Calculations on Pt3Cu2 (space group R-3m) (at 5 gigapascals) with PBEsol yield a N(E) within ~0.2 eV of EF of 0.807 states/eV per atom.
In experiments on Cu2GeSe3 (Cc), the volume is 21.48 Å³/atom (293 K, diffraction). With PBEsol, we obtain for Cu2GeSe3 (space group Cmc21) an atomic volume of 21 Å3/atom.
Calculations on RbKCsP (space group P63mc) with HSE06 yield a calculated band gap Eg of 0.5 eV.
With HSE06, we obtain for Ir2NiSn (space group P4/mmm) (remark: without LO-TO splitting) a highest Γ-point phonon frequency of 232 1/cm.